Computed values

At the DFT (PBEsol) level, Nb5P6 [No. 193] shows a volume of 16.4 Å³/atom.
Experiment gives unstrained TiSi2 (Fddd) a volume of 14.14 Å³/atom (diffraction). According to DFT (PBEsol), C54-titanium disilicide (+2.25% uniaxial strain along [010]) has a volume of 14.1 Å³/atom.
Experiment gives Fe (Im-3m) a volume of 11.73 Å³/atom (diffraction). At the DFT (PBE) level, iron [No. 225] (remark: doubtful) shows a volume of 10.3 Å³/atom.
According to MACE-MPA-0 (machine-learned potential), ordered Mg0.5Zn0.5O [No. 156] has a volume of 12.3 Å³/atom.
At the rev-vdW-DF2 level, Sn2ZnO3 [No. 99] shows a volume of 17.5 Å³/atom.
According to RPBE, SnGeSi [P3m1] has a volume of 27.7 Å³/atom.
At the DFT (PBE) level, Ni4Si2P [No. 62] shows a volume of 11.5 Å³/atom.
At the PET-MAD-S 1.6 (machine-learned potential) level, AgCu3Ni2Sn2 [No. 38] (+3% biaxial strain in the (010) plane) shows a volume of 14.6 Å³/atom.
Experimentally, unstrained WSi2 (I4/mmm) has a volume of 13.48 Å³/atom (diffraction). At the PET-MAD-S 1.6 (machine-learned potential) level, tetragonal tungsten disilicide (-1.2% biaxial strain in the (001) plane) shows a volume of 13.1 Å³/atom.
Experimentally, unstrained ZnSiO3 (C2/c) has a volume of 11.05 Å³/atom (diffraction). According to MACE-MPA-0 (machine-learned potential), ZnSiO3 [Cm] (+2% uniaxial strain along [001]) has a volume of 10.5 Å³/atom.
At the DFT (r2SCAN) level, Mg4ZnCdO6 [Pm] (+0.5% biaxial strain in the (001) plane) shows a volume of 10.1 Å³/atom.
According to vdW-DF-cx, Ca2P [R-3m] has a volume of 32.8 Å³/atom.
According to PET-OMat-S (machine-learned potential), MnFe2Ni9 [P4/mmm] (+0.8% biaxial strain in the (001) plane) has a volume of 11.2 Å³/atom.
According to DFT (LDA), ordered CdS0.25Se0.25Te0.5 [No. 12] has a volume of 23.6 Å³/atom.
When unstrained ZrMo2 (Fd-3m) is measured, the volume is 18.20 Å³/atom (diffraction). According to DFT (r2SCAN), C15 ZrMo2 [Fd-3m] (+0.8% biaxial strain in the (001) plane) has a volume of 18.4 Å³/atom.
According to DFT (PBEsol), Ti2ZrMoC4 [No. 12] (+2.25% biaxial strain in the (001) plane) has a volume of 10.9 Å³/atom.
At the DFT (PBE) level, Ba2ZrTiO6 [Amm2] (+1% uniaxial strain along [100]) shows a volume of 14.5 Å³/atom.
According to DFT (PBEsol), ordered Ta1.5Nb1.5CP2 [No. 164] has a volume of 14.2 Å³/atom.
According to DFT (r2SCAN), ordered In0.5Al0.5N [No. 156] has a volume of 12.9 Å³/atom.
As measured, unstrained GaP (F-43m) has a volume of 20.24 Å³/atom (diffraction). According to DFT (PBEsol), wurtzite gallium phosphide (-1% uniaxial strain along [11-20]) has a volume of 19.9 Å³/atom.
According to PBE+D3(BJ), ScB5P6 [No. 38] has a volume of 15.5 Å³/atom.
According to DFT (PBE), ordered CoAuIn1.5Al1.5 [No. 6] (+2.4% biaxial strain in the (001) plane) has a volume of 18.4 Å³/atom.
In experiments on Si3N4 (P63/m), the volume is 10.42 Å³/atom (diffraction). According to GFN1-xTB (tight binding), beta-silicon nitride (started as P63/m) has a volume of 11.3 Å³/atom.
According to DFT (PBE), MnNi4B2Si [No. 140] has a volume of 9.8 Å³/atom.
At the DFT (LDA) level, Y6AlC2Pb [P4/mmm] shows a volume of 22.2 Å³/atom.
Measurements on NaCl (Fm-3m) find a volume of 22.19 Å³/atom (diffraction). At the DFT (PBEsol) level, B1 sodium chloride shows a volume of 22.0 Å³/atom.
According to PET-OMat-S+D3(BJ) (machine-learned potential), ordered InTe0.25Se0.5S0.25 [No. 156] has a volume of 29.8 Å³/atom.
According to DFT (PBEsol), In2GaN2As [No. 44] has a volume of 17.3 Å³/atom.
At the SevenNet-l3i5 (machine-learned potential) level, Al3PAs2 [No. 156] (at 3 GPa) shows a volume of 21.7 Å³/atom.
At the MACE-MPA-0 (machine-learned potential) level, ordered CoGe0.25Si0.75 [No. 146] (-1% uniaxial strain along [1-100]) shows a volume of 11.1 Å³/atom.
At the DFT (PBE) level, TiNbC2 [No. 166] shows a volume of 10.7 Å³/atom.
When unstrained AgCl (Fm-3m) is measured, the volume is 21.33 Å³/atom (diffraction). At the DFT (PBEsol) level, rocksalt silver chloride (-3% biaxial strain in the (111) plane) shows a volume of 19.8 Å³/atom.